{"compound": "zinc-blende ZnS", "method": "DFT-PBE", "volume [Å³/atom]": 20, "experiment": "volume 19.78 Å³/atom (diffraction)"}
{"compound": "HfZr2TiO8", "space_group": "Cmmm, orthorhombic", "system": "-1% biaxial strain in the (001) plane", "method": "DFT-HSE06", "calculated band gap [eV]": 4.1}